* F6K2NNa (Fm-3m): GW (G0W0 from PBE) calculated band gap 5.75 eV
* Ga5NiU (P4/mmm): LDA (remark: not the ground state; doubtful) formation energy -0.32 eV per atom
* CaCl8MgSr2 (Cmmm), (100) plane strained biaxially by +1%: MACE-MPA-0 (machine-learned potential) volume 30.3 Å³ per atom
* Mg2PN3 (Cmc21), +2.4% biaxial strain in the (100) plane, other dimensions held: SCAN electron effective mass 0.38 electron masses
* Se5Te3W4 (P3m1), (0001) plane strained biaxially by +1%: PET-OMat-S+D3(BJ) (machine-learned potential) energy relative to the unstrained cell 2.587 meV/atom, mean in-plane stress, positive in tension 1.903 GPa
* hexagonal iron germanide (P6/mmm), uniaxially strained by +2.4% along [11-20]: PBEsol lattice constant a 4.903 Å, lattice constant c 3.972 Å, density 7.609 g/cm³, mean distance to the nearest neighbour 2.446 Å, shortest distance from Ge to its first shell of neighbours 2.443 Å, longest distance from Ge to its first shell of neighbours 2.516 Å; vs measured: unstrained FeGe (P6/mmm): a = 5.002, c = 4.055 Å
* HfSnS2Te2 (P-3m1), +2% biaxial strain in the (0001) plane, other dimensions held: r²SCAN+D3(BJ) density of states within about 0.2 eV of the Fermi level 0.155 states/eV per atom, mean in-plane stress, positive in tension 2.275 GPa
* Ag2AuSn4 (C2/m), (001) plane strained biaxially by +3%: HSE06 calculated band gap 0.00 eV
* AlO2Tl (Ima2), lattice fixed to that of TlGaO2: HSE06 calculated smallest direct gap 3.926 eV
* GeSiC (Ima2), at 9 GPa: r2SCAN lattice constant a 2.567 Å, lattice constant b 5.079 Å, lattice constant c 11.67 Å, density 4.923 g/cm³, mean distance to the nearest neighbour 1.836 Å
* O6PdPt2Sr (Cmmm): MACE-MPA-0 (machine-learned potential) lowest optical phonon at the zone centre (negative if imaginary) 99.70 cm⁻¹
* HgS2Te2Zn3 (R3m): PET-MAD-S 1.6 (machine-learned potential) elastic constant C44 20.74 GPa, Poisson's ratio (Hill average) 0.313, longitudinal speed of sound in a polycrystal 3.804 km/s, transverse speed of sound in a polycrystal 1.986 km/s, elastic Debye temperature 225.2 K
* LiO2Y (P4/nmm): MGGAC (remark: doubtful) hole mass (harmonic mean over directions) 1.869 m_e
* Al4As3InN2 (I-4m2): vdW-DF3-opt2 density of states within about 0.2 eV of the Fermi level 0.123 states/eV per atom
* ScMnAsO (P4/nmm), spins up-down-up-down: SCAN+rVV10 (remark: doubtful: it includes the strain energy of another functional's geometry) energy relative to the parallel start -387.4 meV per Mn atom
* Ca4SSe3 (Cmmm): r²SCAN+rVV10 volume 25.2 Å³ per atom
* Ir3Si4 (R-3m): MACE-MPA-0 (machine-learned potential) volume 15.4 Å³ per atom
* AlHf5Hg4 (P4/mmm): r2SCAN density 14.20 g/cm³, mean distance to the nearest neighbour 3.018 Å, lattice constant a 3.072 Å, lattice constant c 21.33 Å, mean distance from the Hg site to its first shell of neighbours 3.181 Å
* Al3CoCu3 (R3m): HSE06 (remark: doubtful) volume 13.2 Å³ per atom
* HfCr3C2N2 (C2/m): HSE06 density of states within about 0.2 eV of the Fermi level 0.183 states/eV per atom
* Co7Ir (Fm-3m): SevenNet-0 (machine-learned potential) formation energy 0.03 eV per atom
* IGZO (R3m): PBEsol (remark: doubtful) hole mass (harmonic mean over directions) 1.014 m_e
* K4NiPdSe4 (C2/m): HSE06 formation energy -1.03 eV per atom
* CSe8Si3 (C2): WC electron effective mass 0.89 electron masses